[PBEsol] AlGaN2 (space group P-4m2), 2 + 2 superlattice: orientationally averaged electronic relative permittivity εr,∞ = 5.190, long-wavelength index of refraction (isotropic average) = 2.278, refractive index difference ne − no = -0.004 [experiment: Al0.5Ga0.5N (alloy, P63mc): electronic permittivity = 4.4 (film, in the basal plane, infrared ellipsometry)]